Simulation summary

AcLaTl2Te3Se (space group Cm, no. 8), Cm order with 50% unlike pairs
functional: r2SCAN
mean electron mass: 0.78 m_e

CO2 (carbon dioxide) (space group Pbcn, no. 60), at 1 GPa
functional: r²SCAN+D4
remark: doubtful
hole mass (harmonic mean over directions): 3.029 m_e

TiCr2AlC2 (chromium titanium aluminium carbide) (space group P6_3/mmc, no. 194), -2% uniaxial strain along [0001]
functional: HISS
net moment: 0.77 μB/atom

β-Y2NCl3, +2.4% uniaxial strain along [010]
functional: r2SCAN
theoretical smallest direct gap: 3.015 eV

Mg3IrO6 (space group R-3), +2% biaxial strain in the (0001) plane
functional: AM05
volume: 11.1 Å³/atom

Ni6SiGe (space group P4/mmm, no. 123), +2% uniaxial strain along [100]
functional: PBEsol
energy relative to the unstrained cell: 3.052 meV/atom
uniaxial stress, positive in tension: 4.734 GPa

CF3I (space group Cmce, no. 64)
functional: r²SCAN+D3(BJ)
lattice constant a: 7.137 Å
lattice constant b: 5.818 Å
lattice constant c: 19.71 Å
density: 3.179 g/cm³
mean distance to the nearest neighbour: 1.497 Å
shortest distance from C to its first shell of neighbours: 1.329 Å
lab value: a = 7.535, b = 5.849, c = 19.323 Å (130 K, high-resolution neutron powder diffraction, on the paper's own axes)

SiH4 (silicon tetrahydride) (space group C2/c, no. 15)
functional: GW (G₀W₀@r²SCAN)
theoretical smallest direct gap: 9.887 eV

Mg3Ga2P4 (space group C2/c, no. 15), at 6 GPa
functional: PBEsol
theoretical smallest direct gap: 0.891 eV

Mg4La4N4SO3 (space group Cm, no. 8), +4.5% biaxial strain in the (001) plane, other dimensions held
functional: PBEsol
remark: doubtful: two programs disagree under PBEsol
energy relative to the unstrained cell: 36.69 meV/atom

V3C (space group Pnma, no. 62)
functional: r2SCAN
volume: 10.9 Å³/atom

Ta2Se3 (space group P21/m), +3% biaxial strain in the (001) plane, other dimensions held
functional: HSE06
theoretical band gap: 0.00 eV